Computed values

orthorhombic HfZrW2Mo2 (space group Imm2); LAK; DOS near E_F (about ±0.2 eV): 0.417 states/eV per atom
cubic Si3As4 (space group P-43m), on the lattice of Ge3As4; GW (G₀W₀@PBE); theoretical direct band gap: 0.968 eV
zinc-blende MgS; DFT (PBEsol); transverse acoustic velocity v_T in polycrystalline form: 2.971 km/s; elastic Debye temperature θ_D: 352.5 K
cubic BeNi (space group Pm-3m); PET-OMat-S (machine-learned potential); volume: 9 Å3/atom
orthorhombic FePO4 (space group Cmcm), +1% biaxial strain in the (001) plane; DFT (PBEsol) (remark: doubtful: the average over energy may be far from the value at the Fermi level itself, and can even change the other way); DOS near E_F (about ±0.4 eV): 0.245 states/eV per atom; spin polarization around the Fermi energy: -13.98 %
trigonal AlInGa2O6 (space group P-3m1), +1.5% biaxial strain in the (10-10) plane, other dimensions held; DFT (PBE) (remark: doubtful); harmonic mean of the directional hole effective masses: 1.791 mₑ
tetragonal YNi2B2C (space group I4/mmm); DFT (PBEsol); DOS near E_F (about ±0.2 eV): 0.478 states/eV per atom
tetragonal GeSi5N8 (space group I-4); PW91; electron effective mass m*: 0.70 mₑ
rhombohedral LuBiAl2O6 (space group R3), -2.4% biaxial strain in the (0001) plane; DFT (PBEsol); electron effective mass m*: 0.44 mₑ
Pb3HfTi2O9 (space group Cmmm); r2SCAN meta-GGA (remark: doubtful); electron effective mass m*: 0.78 mₑ
In3As2Sb (space group P3m1), +0.75% uniaxial strain along [11-20]; r2SCAN meta-GGA; volume: 31 Å3/atom
tetragonal Zn3SeTe2 (space group I4/mmm); DFT (PBEsol); DOS near E_F (about ±0.2 eV): 0.406 states/eV per atom
β-NaFeO2-type MgSiN2, -1% biaxial strain in the (010) plane; HSE06+D4; theoretical band-gap energy: 5.6 eV [measured: unstrained MgSiN2 (wurtzite-type superstructure, orthorhombic, Pna21): band gap 5.6 eV (powder, X-ray absorption and emission spectroscopy)]
rhombohedral Li4Mg2PbSn (space group R-3m), +3% uniaxial strain along [0001], other dimensions held; r2SCAN meta-GGA; DOS near E_F (about ±0.2 eV): 0.211 states/eV per atom; E(ε) − E(0): 4.853 meV/atom; uniaxial stress σ (positive in tension): 2.620 GPa
monoclinic MoSeS (space group C2/m), +2% biaxial strain in the (100) plane; DFT-LDA; harmonic mean of the directional hole effective masses: 0.762 mₑ; E(ε) − E(0): 11.70 meV/atom; average of the two in-plane principal stresses (tension taken as positive): 4.955 GPa
monoclinic VFeP2S6 (space group C2), +2% biaxial strain in the (001) plane; HSE06 hybrid DFT; highest spin moment of any atom: 3.491 Bohr magnetons